Computed values

compound  space group  system  observed  method  remark  result
ordered Sn0.5Ge0.25Si0.25  C222  -  -  PBEsol  -  enthalpy of formation 0.19 eV atom⁻¹
ordered Al0.125In0.125Ga0.75Sb0.75As0.25  Imm2  [010] axis strained uniaxially by -2.4%  -  PBE  -  E_strain 3.795 meV per atom; uniaxial normal stress (compression negative) -1.808 GPa
TaMoSe4  P-6m2  -1.2% uniaxial strain along [1-100]  -  PBE+D3(BJ)  -  near-Fermi-level density of states (DOS, window half-width ≈ 0.2 eV) 0.438 states/eV per atom; E_strain 1.465 meV per atom; uniaxial normal stress (compression negative) -1.883 GPa
Ni3Sn2Bi2  Cm  -  -  MACE-MPA-0 (machine-learned potential)  without LO-TO splitting  top zone-centre optical mode 192 1/cm
TaTi  Pm-3m  -  -  EAM (force field)  -  energy difference ΔE with respect to the P-3m1 phase 32.27 meV per atom
Cr2WMoN4  Pmm2  -  -  PBEsol  -  longest N bond length in the first coordination shell 2.137 Å
Al2Ga2P3As  Pm  +1.6% uniaxial strain along [100]  -  GFN1-xTB (tight binding)  -  cell volume per atom 22.3 Å^3/atom
Pt6GeSi2  P-62m  -2% biaxial strain in the (0001) plane  -  PBE  -  cell volume per atom 15.2 Å^3/atom
Sr2RuNbO6  P4/mmm  -  -  PBEsol  -  cell volume per atom 12.5 Å^3/atom
cubic perovskite rubidium tin iodide  -  -  -  HSE06  -  calculated bandgap 0.68 eV
Ti2NbMoO8  C2/m  -  -  PBE  -  total magnetic moment per atom 0.16 μ_B/atom
SrRb3  Pm-3m  -  -  SCAN  -  enthalpy of formation 0.13 eV atom⁻¹
Ni4LuC4  P42/n  -  -  PBE  -  total magnetic moment per atom 0.00 μ_B/atom
HfTiCN  P4/mmm  -  -  PBE  -  cell volume per atom 11.0 Å^3/atom
In3BP4  P-43m  at 1.5 GPa  -  PET-MAD-S 1.6 (machine-learned potential)  -  cell volume per atom 21.0 Å^3/atom
fcc copper  -  -  bulk modulus 136.2 GPa (fcc, 300 K, electromagnetic acoustic resonance)  PBE  -  incompressibility 138 GPa